Compound & Space group & Case & Theory & Remark & Result & observed \\
\hline
Ag$_7$Ga & Fmmm & - & DFT (PBEsol) & - & N(E) within ~0.2 eV of E$_F$ 0.279 states/eV per atom; Hill-averaged shear modulus G$_H$ 24.58 GPa; modulus of elasticity (Hill average) 68.89 GPa; Voigt-Reuss-Hill Poisson ratio ν$_{VRH}$ 0.401; polycrystalline longitudinal elastic wave velocity v$_l$ 3.792 km s⁻¹; transverse wave speed c$_T$ in a polycrystalline solid 1.540 km s⁻¹ & - \\
AuPt$_5$ & C2/m & at 16 GPa & HSEsol & - & N(E) within ~0.2 eV of E$_F$ 0.980 states/eV per atom & - \\
InAlPAs & I4$_1$md & - & DFT (PBEsol) & - & 589 nm reflectivity 51.65 %; index of refraction n for 589 nm light 4.828; optical constant k at λ = 589 nm 2.446; index of refraction n for 193 nm light 1.003; optical constant k at λ = 193 nm 2.635 & - \\
SrIr$_2$B$_2$ & Fddd & +4.5% biaxial strain in the (001) plane & DFT (PBEsol) & - & N(E) within ~0.2 eV of E$_F$ 0.253 states/eV per atom; E(ε) − E(0) 44.45 meV/atom; mean in-plane stress (negative in compression) 9.913 GPa & - \\
BaSr2Li4 & Immm & - & hybrid DFT (HSE06) & doubtful: it relaxed to a cell whose proportions differ from the given one's by over 8% & calculated band gap 0.00 eV & - \\
B$_6$P$_5$As & Cm & - & GW (G0W0@HSE06) & - & calculated band gap 2.05 eV & - \\
Ni & - & - & DFT (PBEsol) & - & cell volume per atom 10.4 Å3/atom & volume = 10.94 Å³/atom (293 K, diffraction) \\
NbRu$_5$CoAl$_5$ & I-4m2 & at 6 GPa & hybrid DFT (HSE06) & - & N(E) within ~0.4 eV of E$_F$ 0.319 states/eV per atom & - \\
CsTlRuF$_6$ & F-43m & - & DFT (PBEsol) & - & N(E) within ~0.2 eV of E$_F$ 0.902 states/eV per atom; spin polarization P close to the Fermi level -100 %; max. atomic spin moment m$_s$ 1.506 Bohr magnetons & - \\
Bi$_5$SbS$_4$Te$_5$ & P3m1 & - & PET-OMat-S+D3(BJ) (machine-learned potential) & - & bulk elastic modulus 39 GPa & - \\
SiSe$_2$ & P2$_1$/c & - & M11 & - & calculated band gap 7.46 eV & SiSe2 (phase not stated): band gap = 2.4 eV \\
Sr$_2$Cu$_2$O$_5$ & Pbam & +1.2% uniaxial strain along [100] & HSEsol & doubtful & calculated band gap 0.48 eV & - \\
C$_{10}$H$_{12}$N$_2$Te$_4$ & P-1 & - & r²SCAN+D3(BJ) & doubtful & electron effective mass m* 2.31 m_e & - \\
Pb$_2$Sn$_3$O$_8$ & C2/m & - & RS-DDH & - & calculated lowest direct bandgap 3.944 eV & - \\
Li$_2$NiBr$_5$ & Cm & +1.6% biaxial strain in the (010) plane, other dimensions held & HSE12 & - & max. atomic spin moment m$_s$ 1.159 Bohr magnetons & - \\
C5H5ClIAs & P2_1/m & at 3 GPa & r²SCAN+D3(BJ) & - & calculated band gap 2.46 eV & - \\
SrCaTi$_4$O$_{10}$ & P1 & -2% biaxial strain in the (100) plane & hybrid DFT (HSE06) & - & calculated band gap 4.59 eV & - \\
alpha-IrSn$_4$ & - & - & PET-OMat-S (machine-learned potential) & without LO-TO splitting & highest-frequency Γ mode without LO–TO splitting 170 cm-1 & - \\
Pb$_4$CdS$_2$Te$_3$ & Cm & at 1 GPa & hybrid DFT (HSE06) & - & calculated band gap 0.88 eV & - \\
V$_3$FeN & Cmcm & - & DFT (r2SCAN) & - & calculated band gap 0.00 eV & - \\
KScO$_2$ & P6$_3$/mmc & at 10 GPa & DFT (r2SCAN) & - & Hill-averaged shear modulus G$_H$ 83.30 GPa; modulus of elasticity (Hill average) 211.3 GPa; C$_{11}$ 287.1 GPa; C$_{12}$ 100.7 GPa; C$_{13}$ 80.21 GPa & - \\
Nb2WVS8 & Pmm2 & - & rVV10 & doubtful & magnetic moment per atom 0.15 μB per atom & - \\
DyCoAl$_2$ & Cmcm & - & DFT (PBEsol) & - & lattice parameter a 4.032 angstrom; length of lattice vector b 9.514 angstrom; lattice constant c 7.046 angstrom; crystal density 6.769 g/cc; average nearest-neighbor distance 2.508 angstrom & - \\
gamma-MoC & P-6m2 & - & DFT (LDA) & - & cell volume per atom 9.9 Å3/atom & - \\